First-principles data

1. GdFePO in P4/nmm: r2SCAN formation energy -2.04 eV/atom
2. Ti2Ru3RhSi2 in Pn-3m: r2SCAN formation energy -0.92 eV/atom
3. palladium(II) fluoride (PdF2) in Pbcn: r2SCAN largest altermagnetic splitting 0.25 eV, mean altermagnetic splitting 0.033 eV, lead of the best altermagnetic order over the best other 16.7 meV per magnetic atom
4. LiFeSi2O6 in P21: r²SCAN+U density 1.95 g/cm³, energy above competing phases 127 meV/atom
5. TlGaS2 in I4/mcm: r²SCAN+rVV10 (remark: the crystal is unstable) energy to give off solid S 1.41 eV per S atom
6. Lu2NiMnO6 in P21/c: PBE+U net magnetic moment 0.50 μB/atom; vs expt.: saturation moment per atom 0.52 μB (2.5 K, magnetometry)
7. infinite-layer CaCuO2: r2SCAN largest atomic moment 0.47 μB, magnetisation 0.00 T, lead of parallel spins over the best other order -39 meV per magnetic atom; vs expt.: ordered moment 0.51 μB (for Cu)
8. NbSiCl8 in C2/m, gap: HSE06, wavelength: 589, thickness: 500: r²SCAN+rVV10 with independent particles and HSE06's gap electronic permittivity by independent particles 3.78
9. Na2CuTaTe4 in I222: r²SCAN+rVV10 volume 30.3 Å³/atom
10. barium sulfate (BaSO4) in Pnma: G₀W₀@r²SCAN, before the exciton calculated band gap by G0W0, before the exciton 9.58 eV
11. Rb2TiSe3 in Cmcm: an optimally tuned hybrid (PBE-based, with a spin-orbit correction) calculated excess of the least direct gap over the band gap, by the optimally tuned hybrid 0.00 eV
12. Ca2PN3 in Cmce: r²SCAN+rVV10 density 3.41 g/cm³, energy above competing phases -238 meV/atom, cohesive energy 5.12 eV/atom
13. LaRu4AlGe3 in I4mm: r2SCAN formation energy -0.58 eV/atom
14. full-Heusler Rh2MnSb in Fm-3m: r2SCAN volume 15.5 Å³/atom
15. NiPdPt in Pmmm: PBE volume 14.1 Å³/atom
16. Hg2Cd in I4/mmm: r2SCAN formation energy 0.01 eV/atom
17. ZrSnSeS2 in Pnma: r²SCAN+rVV10 (remark: the crystal is unstable) energy to give off solid S 1.17 eV per S atom
18. LiSr2AlGe2 in Pmmn: r2SCAN net magnetic moment 0.00 μB/atom
19. thallium indium ditelluride (TlInTe2) in I-4m2: r2SCAN formation energy -0.43 eV/atom
20. LaOsIr3B4 in P2: PBE formation energy -0.53 eV/atom
21. MgRh3B in Pm-3m: r2SCAN net magnetic moment 0.00 μB/atom
22. RbBaGdH6 in Imm2: r2SCAN density 3.96 g/cm³, energy above competing phases 114 meV/atom, cohesive energy 2.77 eV/atom
23. Mn9O8Cl2 in R-3m: r2SCAN formation energy -1.78 eV/atom
24. Cs5AuSn4 in I-4: HSE06 calculated band gap 1.09 eV